Cs<sub>2</sub>RbKF<sub>4</sub> (#10); SCAN (remark: doubtful: it includes the strain energy of another functional's geometry); formation enthalpy: -2.88 eV atom⁻¹
CsCuS (#63); PET-OMat-S (machine-learned potential) (remark: without LO-TO splitting); highest phonon wavenumber at q = 0 (without LO–TO splitting): 411 cm⁻¹
AgAlTe<sub>2</sub> (#122), +1.6% biaxial strain in the (110) plane, other dimensions held; GGA-PBEsol (remark: doubtful); ε<sub>s</sub>: 11.2
LaCN<sub>2</sub>Cl (#11); GGA-PBEsol; V/N: 15.5 Å³ per atom [expt.: volume = 15.92 Å³/atom (diffraction)]